First-principles data

Ga2TaPO8 in Cmmm (at 6 GPa) was studied in PET-OMat-S (machine-learned potential), where its volume equals 10 Å³/atom.

Within HLE17, C16H8F2N2O2 in P21/c, monoclinic is found to have a calculated smallest direct gap of 1.192 eV. When C16H8F2N2O2 (P21/c) is measured, the optical gap is 1.66 eV (film, 20 nm, UV-vis absorption).

Within r²SCAN+D4, Mg4CdZnS6 in P2/m (remark: without LO-TO splitting) is found to have a highest zone-center phonon frequency of 385 cm-1.

Within r²SCAN, SnTi3 in Pm-3m, cubic (in the unit cell of Sc3Sn) is found to have a bulk modulus of 27 GPa.

Within HSE06, Mg2Zn2S2TeSe in Pm is found to have an onset of strong absorption (10 per μm) of 4.266 eV, a reflectance at 589 nm of 16.06 %, a refractive index at 589 nm of 2.338, an extinction coefficient at 589 nm of 0.001, a refractive index at 193 nm of 2.480 and an extinction coefficient at 193 nm of 1.555.

Within rev-vdW-DF2, V2S5 in P21/m, monoclinic is found to have a formation energy of -0.7 eV/atom.

Zn3Hg3Se4Te2 in Cm, monoclinic ((100) biaxial strain, ε = +0.8%) was studied in PBEsol, where its energy relative to the unstrained cell equals 0.694 meV/atom and its mean in-plane stress, positive in tension equals 0.528 GPa.

Within PET-MAD-S 1.6+D3(BJ) (machine-learned potential), MgBePbGeAs4 in C2 (remark: without LO-TO splitting) is found to have a highest zone-center phonon frequency of 511 cm-1.

Nb2BaCu2O7 in I4/mmm, tetragonal was studied in TASK, where its density of states within about 0.4 eV of the Fermi level equals 0.585 states/eV per atom.

Within LDA, SrCd2Bi2 in P-3m1 is found to have a volume of 30 Å³/atom.

W2NbAl5 in I4/mmm was studied in PET-OMAD-S (machine-learned potential), where its elastic constant C44 equals 83.28 GPa and its Poisson's ratio (Hill average) equals 0.329.

Bi4Cu2Ba in Cmmm, orthorhombic ((010) biaxial strain, ε = -1.6%) was studied in rev-vdW-DF2, where its volume equals 28 Å³/atom.